First-principles data

crystal & symmetry & case & theory & remark & result & measured \\
\hline
Ni6Au3Zn2Cu & C2/m & - & LDA & - & magnetic moment per atom 0.00 μB/atom & - \\
rhombohedral PtSe2 & R-3m, no. 166 & - & r2SCAN+rVV10 & - & mean atomic volume 22.7 Å^3/atom & PtSe2 (P-3m1): volume = 20.18 Å³/atom (diffraction) \\
monoclinic BaPbTi3O8 & Cm, no. 8 & - & LDA+U & - & harmonic average of the effective mass of holes over crystal directions 1.700 m_0 & - \\
BaSrPt2Ga2 & P-3m1 & - & r2SCAN+SOC & - & mean atomic volume 25.4 Å^3/atom & - \\
tetragonal CsRb2TaTe4 & I-42m, no. 121 & - & GGA-PBEsol & without LO-TO splitting & maximum zone-center phonon frequency (no LO-TO splitting) 211 cm-1 & - \\
trigonal BaMoAsO6 & P312, no. 149 & - & PBEsol+U & - & mean atomic volume 14.4 Å^3/atom & - \\
MgO & - & +1.5% uniaxial strain along [111], other dimensions held & LC-ωPBE & - & calculated smallest direct gap 12.10 eV; total energy per atom referenced to zero strain 2.316 meV per atom; stress along the uniaxial loading direction (positive for tension) 5.697 GPa & unstrained MgO (rocksalt, Fm-3m): band gap = 7.67 eV (direct) \\
monoclinic InGa2BSb4 & Pm, no. 6 & +3% biaxial strain in the (001) plane, other dimensions held & MACE-MPA-0 (machine-learned potential) & without LO-TO splitting & maximum zone-center phonon frequency (no LO-TO splitting) 396 cm-1 & - \\
rhombohedral Hg2AlBiO6 & R3, no. 146 & - & HSE & - & calculated bandgap energy 1.23 eV & - \\
hexagonal Co3N & - & - & HSE12s & - & magnetic moment per atom 1.51 μB/atom & - \\
cubic LiZrRhSn & F-43m, no. 216 & - & LDA & - & bulk modulus B 147 GPa & - \\
tetragonal Y2LaInO & P4/mmm, no. 123 & on the lattice of Y2ScInO & r²SCAN & - & phonon-limited basal-plane resistivity at 300 K 27.76 micro-ohm cm; EPC constant λ 0.438; mean free path l_e of conduction electrons at 300 K 5.590 nm & - \\
In5AlAs6 & P3m1 & -0.75% uniaxial strain along [1-100] & PET-MAD-S 1.6+D3(BJ) (machine-learned potential) & - & mean atomic volume 27.0 Å^3/atom & - \\
tetragonal Ti6IrPd & I4/mmm, no. 139 & - & r2SCAN+SOC & - & mean atomic volume 16.0 Å^3/atom & - \\
CrMoAu10 & C2/m & - & LDA & doubtful & near-Fermi-level density of states (DOS, window half-width ≈ 0.4 eV) 0.625 states/eV per atom; spin polarization P close to the Fermi level 14.89 %; largest single-site spin moment (m_max) 3.791 Bohr magnetons & - \\
ScInAl2N4 & C2/m & +2% biaxial strain in the (001) plane & MACE-MPA-0 (machine-learned potential) & - & mean atomic volume 10.6 Å^3/atom & - \\